{"compound": "SnSbO4", "space_group": "I-4m2", "method": "DFT (LDA)", "density of states within about 0.2 eV of the Fermi level [states/eV per atom]": 0.197}
{"compound": "TiFe3", "space_group": "Pm-3m", "method": "MS-B86bl", "remark": "doubtful", "density of states within about 0.2 eV of the Fermi level [states/eV per atom]": 1.083, "mean Fermi velocity [10⁵ m/s]": 1.798, "spin polarisation near the Fermi level [%]": -92.68, "largest spin moment on one atom [μB]": 2.260}
{"compound": "V2MoSe6", "space_group": "P-6m2", "system": "+2% uniaxial strain along [11-20]", "method": "PBEsol+DMFT", "largest lasting moment of a d shell in the paramagnet [μB]": 0.605, "largest instantaneous moment of a d shell [μB]": 1.869, "mass enhancement of the quasiparticles": 1.637}
{"compound": "TiTaNiGa5", "space_group": "P4/mmm", "method": "DFT-r2SCAN", "density of states within about 0.2 eV of the Fermi level [states/eV per atom]": 0.516, "spin polarisation near the Fermi level [%]": 3.84, "shear modulus (Hill average) [GPa]": 75.80, "Young's modulus (Hill average) [GPa]": 191.5, "elastic constant C11 [GPa]": 217.6, "elastic constant C12 [GPa]": 125.9}
{"compound": "MgPb3Se2Te2", "space_group": "R3m", "method": "DFT-PBEsol", "energy of formation [eV per atom]": -0.57}
{"compound": "BaSrMnSbO6", "space_group": "F-43m", "method": "mBEEF", "density of states within about 0.2 eV of the Fermi level [states/eV per atom]": 0.145, "spin polarisation near the Fermi level [%]": 100, "largest spin moment on one atom [μB]": 3.727}
{"compound": "Ni4InSn2Sb", "space_group": "Pmm2", "system": "with the lattice vectors of Au4InSn2Sb", "method": "DFT-r2SCAN", "remark": "doubtful: a control may not isolate what it is meant to, or may not be quite as described", "mean distance to the nearest neighbour [Å]": 2.570, "mean distance from the Ni site to its 9 nearest neighbours [Å]": 2.807}
{"compound": "α-TiCl3", "space_group": "R-3", "system": "on the lattice of CrCl3", "method": "r2SCAN+rVV10", "mean distance to the nearest neighbour [Å]": 2.408, "mean distance from the Ti site to its 6 nearest neighbours [Å]": 2.408}
{"compound": "Li", "space_group": "I4/mmm", "method": "DFT-r2SCAN", "volume [Å³ per atom]": 21.0, "observed": "Li (Im-3m): volume = 21.05 Å³/atom (20 K, diffraction)"}
{"compound": "Ta8NiC4S8", "space_group": "R-3m", "system": "under biaxial strain of +1% in the (0001) plane", "method": "DFT-PBEsol", "net moment [μB per atom]": 0.04}
{"compound": "MgCd2Zn2O5", "space_group": "C222", "method": "DFT-PBEsol", "reflectance at 589 nm [%]": 13.80, "refractive index at 589 nm": 2.056, "extinction coefficient at 589 nm": 0.449, "refractive index at 193 nm": 1.999, "extinction coefficient at 193 nm": 0.627}
{"compound": "Zn2In3AlO8", "space_group": "R-3m", "method": "DFT-PBEsol", "remark": "doubtful", "hole mass (harmonic mean over directions) [m_e]": 1.319}
{"compound": "InSb4Te7", "space_group": "P-3m1", "method": "rev-vdW-DF2", "volume [Å³ per atom]": 32.2}
{"compound": "BiSbTe", "space_group": "Pnma", "method": "DFT-r2SCAN", "bulk modulus [GPa]": 21}
{"compound": "CuAsSe4", "space_group": "I41md", "method": "AM05", "remark": "doubtful: it includes the strain energy of another functional's geometry", "energy of formation [eV per atom]": 0.19}
{"compound": "LiAgC2", "space_group": "P-6m2", "system": "under biaxial strain of -3% in the (0001) plane", "method": "DFT-PBEsol", "volume [Å³ per atom]": 15.2}